First-principles data

According to PET-MAD-S 1.6 (machine-learned potential), LaPt2Si [R-3m] has a volume of 20.1 Å³/atom.

At the DFT (PBE) level, SbFeO3 [R3m] (-0.75% axial strain in the [0001] direction) shows a volume of 13.4 Å³/atom.

According to PBE+D3(BJ), NbWSn2S8 [Cm] has a volume of 20.4 Å³/atom.

According to PET-OMat-S (machine-learned potential), W3GeSi5 [Cm] (-2% biaxial strain in the (010) plane) has a volume of 13.5 Å³/atom.

According to DFT (r2SCAN), SnGa4Se7 [Pc] (-0.5% axial strain in the [001] direction) has a volume of 27.0 Å³/atom. In the lab, unstrained SnGa4Se7 (Pc) shows a volume of 26.25 Å³/atom (293 K, diffraction).

At the GFN1-xTB (tight binding) level, PtNi7Si8 [Cm] (-3% axial strain in the [010] direction) (remark: doubtful: it relaxed to a cell whose proportions differ from the given one's by over 8%) shows a volume of 14.1 Å³/atom.

According to DFT (PBE), RuNi2Si6 [P-3m1] has a volume of 14.1 Å³/atom.

According to DFT (PBEsol), AlB2-type NbB2 [P6/mmm] has a volume of 9.1 Å³/atom.

According to DFT (PBE), PbNbCSn [P3m1] has a volume of 22.2 Å³/atom.

At the DFT-LDA level, In2Ga3As3Sb2 [R3m] shows a volume of 26.6 Å³/atom.

According to DFT-LDA, WS3 [Pm-3m] (pressure: 3 GPa) has a volume of 24.0 Å³/atom.

According to PET-MAD-S 1.6+D3(BJ) (machine-learned potential), Ba3B2N4 [P212121] ((001)-plane biaxial strain: +1.6%) has a volume of 19.4 Å³/atom. Measurements on unstrained Ba3B2N4 (P212121) find a volume of 19.25 Å³/atom (diffraction).

At the MACE-MPA-0 (machine-learned potential) level, TiHf2C2N [I4mm] (-4.5% axial strain in the [110] direction) shows a volume of 11.2 Å³/atom.

According to MACE-MPA-0 (machine-learned potential), HfTa2C2Si [P-3m1] has a volume of 13.6 Å³/atom.

At the DFT (r2SCAN) level, KMgSb [P4/nmm] shows a volume of 32.0 Å³/atom. Experimentally, KMgSb (P4/nmm) has a volume of 31.65 Å³/atom (diffraction).

At the DFT (PBEsol) level, stannite-type Cu2HgSnS4 shows a volume of 20.9 Å³/atom.

At the DFT (PBE) level, AuCu9Ga2 [P3m1] shows a volume of 13.5 Å³/atom.

At the DFT (PBE) level, Ga2TeSe [Fmmm] (-0.5% biaxial strain in the (001) plane) shows a volume of 26.4 Å³/atom.

At the PET-OMat-S (machine-learned potential) level, 2-MnP4 shows a volume of 14.5 Å³/atom. As measured, it has a volume of 14.61 Å³/atom (diffraction).

According to PBE+U, CsLi7Fe2O6 [C2/m] has a volume of 13.4 Å³/atom.

According to DFT (PBEsol), 2H-AuAlO2 [P63/mmc] has a volume of 11.1 Å³/atom.

According to DFT (PBEsol), Sc3Co2Ge3 [Cmcm] ((001)-plane biaxial strain: +2%) has a volume of 16.3 Å³/atom. In the lab, unstrained Sc3Co2Ge3 (Cmcm) shows a volume of 16.76 Å³/atom (diffraction).

At the PET-OMat-S (machine-learned potential) level, Ta3Ga2 [P4/mbm] (-2% biaxial strain in the (110) plane) shows a volume of 16.3 Å³/atom.

According to DFT-LDA, Ca2PbSnF8 [P4mm] has a volume of 14.2 Å³/atom.